crystal & symmetry & case & theory & remark & result & lab value \\
\hline
GeSi7C8 & P3m1 & +1% uniaxial strain along [0001] & r2SCAN+rVV10 & - & V/N 10.6 A^3/atom & - \\
Al5InN5Sb & P3m1, no. 156 & - & r²SCAN & - & V/N 14.0 A^3/atom & - \\
Ga2Mn6CN & P4/mmm, no. 123 & uniaxially strained by -2.25% along [001], zero transverse strain & GGA-PBE & - & average distance from each atom to its closest neighbor 2.024 Å; minimum first-shell distance around Mn 1.839 Å; longest Mn–X distance (X = first-shell neighbor) 1.895 Å & - \\
NiMo6S8 & R-3, no. 148 & 12 GPa & LDA & - & net spin moment 0.00 Bohr magnetons per atom & - \\
cubic TiBaO3 & Pm-3m, no. 221 & +1% uniaxial deformation along [110] & GGA-PBEsol & - & E(ε) − E(0) 1.139 meV/atom; uniaxial stress (+ tensile, − compressive) 2.869 GPa & - \\
Ti & Im-3m & at 1.5 GPa & GGA-PBEsol & - & calculated energy band gap 0.00 eV & Ti (β (bcc), Im-3m) at ambient pressure: band gap 0 eV (metallic, no gap) \\
PdPtW & Imm2, no. 44 & under biaxial strain of -1.2% in the (001) plane & r²SCAN & - & electronic density of states near the Fermi level (within about 0.2 eV) 0.522 states/eV per atom; average Fermi velocity 5.391 10⁵ m/s & - \\
zinc-blende AlAs & - & - & GFN1-xTB (tight binding) & - & V/N 21.7 A^3/atom & volume 22.67 Å³/atom (diffraction) \\
Na2TaNbO6 & Pmm2 & at 12 GPa & HSE06@PBE & - & calculated energy band gap 3.97 eV & - \\
AgScSe2 & P4/mmm & - & MACE-MPA-0 (machine-learned potential) & - & V/N 21.7 A^3/atom & - \\
Pb2SnTiO6 & P4mm & - & GGA-PBE & - & min. optical phonon freq. at Γ (imag. as negative) 30.36 cm^-1; orientationally averaged electronic relative permittivity εr,∞ 5.923; directionally averaged long-wavelength refractive index 2.434; signed birefringence (nε − nω) -0.103 & - \\
InCuNa2P2 & P-4m2, no. 115 & - & MS2 & - & directionally averaged hole effective mass (harmonic mean) 0.231 m_0 & - \\
InBN2 & P3m1 & - & PET-OMat-S (machine-learned potential) & without LO-TO splitting & maximum zone-center phonon frequency (no LO-TO splitting) 1190 cm^-1 & - \\
AlBNAs & P3m1, no. 156 & using the AlBNP cell parameters & LDA & doubtful & electronic density of states near the Fermi level (within about 0.2 eV) 0.253 states/eV per atom & - \\
Al2GaAsSb2 & Imm2, no. 44 & - & GGA-PBEsol & - & longest Sb–X distance (X = first-shell neighbor) 2.671 Å & - \\
ScGe2SbTe5 & P3m1 & -1.5% biaxial strain in the (0001) plane & rev-vdW-DF2 & - & V/N 28.6 A^3/atom & - \\
Mo5Ge3 & I4/mcm, no. 140 & - & LDA & - & electronic density of states near the Fermi level (within about 0.4 eV) 0.640 states/eV per atom & - \\
2H-Si0.5Ge0.5 & - & - & GW (G₀W₀@LDA) & - & calculated minimum vertical band gap 0.850 eV & - \\
SnSi2 & P6/mmm, no. 191 & - & GGA-PBEsol & - & density ρ 4.956 g/cm^3; average distance from each atom to its closest neighbor 2.638 Å; lattice parameter a 4.174 Å; lattice parameter c 3.883 Å; shortest interatomic distance involving Sn 3.095 Å & - \\
Na3As & Fm-3m & - & GGA-PBEsol & - & min. optical phonon freq. at Γ (imag. as negative) 92.28 cm^-1 & - \\
AlGa2P2As & P3m1, no. 156 & 6 GPa & HSE06@PBE & - & calculated minimum vertical band gap 2.637 eV & - \\
MgBr2 & P63/mmc, no. 194 & - & vdW-DF-cx & - & V/N 32.2 A^3/atom & - \\
Ni3FeSi2 & P-3m1, no. 164 & - & GGA-PBE & - & net spin moment 0.17 Bohr magnetons per atom & - \\
Cr2CuK3O8 & P-3m1, no. 164 & - & GGA-PBE & doubtful & conduction-band effective mass 2.57 m_0 & - \\
ordered Sr0.5Ca0.5SnO3 & P4/mmm, no. 123 & - & mBJ & doubtful & directionally averaged hole effective mass (harmonic mean) 1.197 m_0 & - \\
VNbC2 & P4/mmm & - & GGA-PBE & - & C13 120.9 GPa; C33 644.0 GPa; C44 175.6 GPa; Voigt-Reuss-Hill Poisson ratio ν_VRH 0.219; polycrystalline longitudinal sound velocity 9.148 km s⁻¹; polycrystalline transverse sound velocity 5.487 km s⁻¹ & - \\
Al2GaN2As & P3m1, no. 156 & - & GGA-PBEsol & - & compression modulus 123 GPa & - \\
ordered GaTe0.25Se0.75 & P3m1, no. 156 & - & PET-OMAD-S+D3(BJ) (machine-learned potential) & - & enthalpy of formation -0.43 eV atom⁻¹ & - \\
In3Ga2AlP6 & Cm & +1% uniaxial strain along [100] & PBE0@PBE & - & calculated minimum vertical band gap 2.269 eV & - \\
Tl2ZnNa6 & C2/m, no. 12 & - & PET-MAD-S 1.6 (machine-learned potential) & doubtful & V/N 28.7 A^3/atom & - \\
NbLu3O7 & Cmmm, no. 65 & - & r²SCAN & - & directionally averaged hole effective mass (harmonic mean) 1.536 m_0 & - \\
SiO2 & P6222 & +2% uniaxial strain along [11-20], other dimensions held & Vashishta (force field) & - & E(ε) − E(0) 1.408 meV/atom; uniaxial stress (+ tensile, − compressive) 1.647 GPa & - \\